compound  symmetry  system  functional  result  observed
TiSiO4 (titanium orthosilicate)  No. 5  -1% biaxial strain in the (001) plane  PBEsol  longest distance from O to its first shell of neighbours 1.802 Å; strain normal to the (001) plane -0.144 %  -
Ag2CMg2O  No. 160  +0.8% biaxial strain in the (0001) plane  PBEsol  volume 15 Å³/atom  -
wurtzite magnesium oxide  -  +3% shear strain between [11-20] and [1-100]  PBEsol  energy relative to the unstrained cell 1.558 meV/atom; shear stress 1.355 GPa  -
CsHgSe3Y  No. 63  -  PET-OMat-S (machine-learned potential)  volume 33 Å³/atom  volume 30.65 Å³/atom (153 K, diffraction)
Li8PbO6 (octalithium plumbate)  No. 148  +6.75% shear strain between [1-100] and [0001]  PBE  energy relative to the unstrained cell 7.444 meV/atom; shear stress 3.676 GPa  -
BrGaS  -  two-dimensional crystal, +1% biaxial strain in its plane  r2SCAN  electron affinity 4.9 eV  -
MoO12W3  No. 25  +1.6% uniaxial strain along [010]  PBE  energy relative to the unstrained cell 2.345 meV/atom; uniaxial stress, positive in tension 3.364 GPa  -
NbSe4W  No. 187  -  vdW-DF-cx  density of states within about 0.2 eV of the Fermi level 0.461 states/eV per atom  -
Sb4SeTe  No. 164  +2.25% uniaxial strain along [0001]  PBEsol  energy relative to the unstrained cell 1.418 meV/atom; uniaxial stress, positive in tension 0.835 GPa  -
Na3NiO6V2  No. 2  -  PBE+U  largest spin moment on one atom 1.770 μB  -
GdB12  Fm-3m  -  PBEsol  calculated band gap 0.0 eV  -
GaInO3  No. 8  +0.8% uniaxial strain along [001]  CHGNet 0.3.0 (machine-learned potential)  energy relative to the unstrained cell 0.265 meV/atom; uniaxial stress, positive in tension 0.801 GPa  -